First-principles data

Compound	Symmetry	System	measured	Theory	Remark	Result
TiTaSi₄ (110)	No. 22	4.1 Å thick film	-	PBEsol	-	density of states within about 0.2 eV of the Fermi level 0.693 states/eV per atom
PtIn2	Fm-3m	-	-	WC	-	computed band gap 0.00 eV
ZnCuO₂	-	slab model of the (110) surface, ~8 Å thick ({110} of the parent tetragonal lattice)	-	r2SCAN	-	electron affinity 4.64 eV
rock-salt SnTe (110)	-	6.8 Å thick film	-	r2SCAN	-	surface energy 0.45 J/m²
BaSiN₂ (001)	No. 64	7.6 Å thick film	bulk BaSiN2 (Cmce): band gap 4.1 eV (powder, diffuse reflectance)	HSE06@PBE	-	computed band gap 2.84 eV
GaAl₃Se₂S₂	-	ultrathin sheet	-	PBE	doubtful	electron affinity 3.77 eV
Zr₂Cu (110)	No. 12	9.0 Å thick film	-	r2SCAN+D3(BJ)-ATM	-	work function 3.30 eV
BiVN2F2	Cmmm	(010) surface, 11.3 Å film	-	PBE	-	surface energy 0.17 J/m²
Ga₄In₄AsP₇	No. 6	-	-	PET-OMAD-S+D3(BJ) (machine-learned potential)	-	formation energy -0.24 eV per atom
InScO₃ (112̄0)	No. 148	10.7 Å thick film	-	HSE06	-	computed band gap 3.91 eV
Al₂Ga₄Sb₃N₃	No. 6	-	-	PET-MAD-S 1.6 (machine-learned potential)	-	volume 19.1 Å³ per atom
zinc-blende GaN	F-43m	(110) surface, 9.6 Å film	-	PBEsol+D3(BJ)	doubtful: it includes the strain energy of another functional's geometry	surface energy 2.50 J/m²
BiSb3S3Te3	Cm	-	-	PBE+D3(BJ)	-	hole mass (harmonic mean over directions) 0.419 m_e
PdFe (112̄0)	No. 166	4.0 Å thick film	-	PBEsol	-	density of states within about 0.2 eV of the Fermi level 0.995 states/eV per atom; spin polarisation near the Fermi level -66.38 %
NiAs-type PdSb (101̄0)	-	10.6 Å thick film	-	PBEsol	-	density of states within about 0.2 eV of the Fermi level 0.586 states/eV per atom
LiYNCl	R3m	(11-20) surface, 7.0 Å film	-	PBE	-	ionization potential 3.65 eV